First-principles data

We ran MACE-MPA-0 (machine-learned potential) on the La-Pd-Ag compound La2Pd2Ag (Cmmm) and found that its bulk modulus B is 57 GPa. We ran PET-OMat-S (machine-learned potential) on Bi2 Mg1 Si1 (P4/mmm) and found that its bulk modulus B is 51 GPa. When the Zr-W-Zn compound Zr5WZn2 (I4/mmm) is calculated with DFT (PBEsol), the bulk modulus B is 117 GPa. We ran DFT (r2SCAN) on rock-salt LaN and found that its bulk modulus B is 131 GPa. When it is measured, the bulk modulus is 135.5 GPa (powder, high-pressure XRD). When InS (P-3m1) is calculated with PBEsol+D3, the bulk modulus B is 35 GPa. When MgZn7S5Se3 (P3m1) is calculated with SevenNet-0 (machine-learned potential), the bulk modulus B is 63 GPa. When Cd3 S2 Te4 Zn3 (P3m1) is calculated with DFT (PBEsol), the bulk modulus B is 50 GPa. We ran DFT (PBEsol) on Cd1 I2 O2 Sr2 (C2/m) and found that its bulk modulus B is 36 GPa.